Simulation summary

Crystal	Space group	Case	Functional	Result	experimental value
Ca2CoOsO6	R-3	-	r2SCAN+rVV10	magnetic moment 0.1 μB per atom	Ca2CoOsO6 (P21/c): saturation moment per atom 0.177 μB (powder, 5 K, SQUID hysteresis loop to 5 T)
SnAs2S5	C2, No. 5	-	GGA-PBE	density 2.30 g/cm³; energy above competing phases 46 meV/atom; cohesive energy 3.24 eV/atom	-
Ca4LaSbTe4	I4/m, No. 87	-	an optimally tuned hybrid with spin-orbit coupling	calculated band gap 1.3 eV	-
CaRu3Ge2	P6/mmm, No. 191	-	r²SCAN	volume 17 Å³ per atom	-
Fe2Ni2N	P4/mmm, No. 123	-	r²SCAN	volume 11 Å³ per atom	-
Ba2CrF6	P-1, No. 2	-	r2SCAN+U	formation energy -3.7 eV per atom	-
boron trioxide	P3121, No. 152	-	HSE	calculated least direct gap 8.45 eV	-
Li3Mn2GeP	P4mm, No. 99	-	GGA-PBE	magnetic moment 0.0 μB per atom	-
MgPtO3	R-3, No. 148	-	r2SCAN+rVV10	volume 11 Å³ per atom	-
half-Heusler MnPdSb	-	-	r²SCAN	volume 21 Å³ per atom	volume 20.16 Å³/atom (diffraction)
SiP2O7	P63/mmc	-	GGA-PBE	volume 13 Å³ per atom	SiP2O7 (P21/c): volume 10.88 Å³/atom (diffraction)
FeNiBeSi	P4/nmm	-	GGA-PBE	volume 10 Å³ per atom	-
Zn3In2S6	P3m1, No. 156	spin polarisation off	r2SCAN+rVV10	volume 21 Å³ per atom	Zn3In2S6 (P3m1): volume 22.29 Å³/atom (diffraction)
NaFe2Pd6	C2/m, No. 12	-	r²SCAN	formation energy -0.1 eV per atom	-
KCo4Se4	Cmmm, No. 65	-	r²SCAN	largest atomic moment 2.12 μB; magnetisation 0.00 T; size of the spin polarisation at Fermi level 0.0 %; lead of parallel spins over the best other order -17 meV per magnetic atom	-
potassium tetrafluoropalladate(II)	C2/m, No. 12	-	r2SCANh	formation energy -2.4 eV per atom	-
tetragonal spinel Cu2GeO4	-	-	r²SCAN	spin polarisation of a current along its best direction 0.0 %; largest altermagnetic splitting 0.00 eV; mean altermagnetic splitting 0.000 eV; lead of the best altermagnetic order over the best other -20.3 meV per magnetic atom	-
YIr2B2	Fddd	-	GGA-PBE	shear modulus 47.4 GPa; Young's modulus 132 GPa	-
Lu2CuPS2	R3m	-	HSE	calculated least direct gap 2.29 eV	-
TlSeO3F	P-1, No. 2	-	r2SCAN+rVV10	calculated band gap 3.4 eV	-
WMoO6	Pc	-	r2SCAN+U	magnetic moment 0.0 μB per atom	-
TlTaF6	R-3, No. 148	-	HSE	calculated band gap 6.3 eV	-
LiRhPtAl4	P4/mmm, No. 123	-	GGA-PBE	magnetic moment 0.0 μB per atom	-
Sc3Pt5	P63/mmc, No. 194	-	GGA-PBE	volume 17 Å³ per atom	-
MnFeCrO4	Imma, No. 74	-	r2SCAN+U	largest atomic moment 4.05 μB; magnetisation 0.46 T; lead of parallel spins over the best other order -238 meV per magnetic atom	MnFeCrO4 (spinel, Fd-3m): saturation moment per atom 0.0357 μB
LiBi3O4Cl2	Amm2, No. 38	-	G0W0 with spin-orbit coupling	calculated band gap 3.8 eV	-
Mo2I3Cl3	Cc	-	r²SCAN	largest atomic moment 2.10 μB; magnetisation 0.00 T; lead of parallel spins over the best other order -2 meV per magnetic atom	-
Mn15Ga3Sb2	I4/mmm	-	GGA-PBE	largest atomic moment 3.08 μB; magnetisation 0.28 T; size of the spin polarisation at Fermi level 46 %; lead of parallel spins over the best other order -113 meV per magnetic atom	-
Heusler Co2VGa	-	-	GGA-PBE	density 8.28 g/cm³; energy above competing phases -81 meV/atom; cohesive energy 4.82 eV/atom; states at Fermi level 0.41 per eV per atom	-
Sc3Hg4C	Immm, No. 71	-	r²SCAN	volume 20 Å³ per atom	-
NaCd4Bi3	R-3m, No. 166	-	GGA-PBE	density 7.18 g/cm³; energy above competing phases 29 meV/atom; cohesive energy 1.52 eV/atom; states at Fermi level 0.19 per eV per atom	-
TlCdO2Cl	C2/m, No. 12	-	HSE	calculated band gap 1.2 eV	-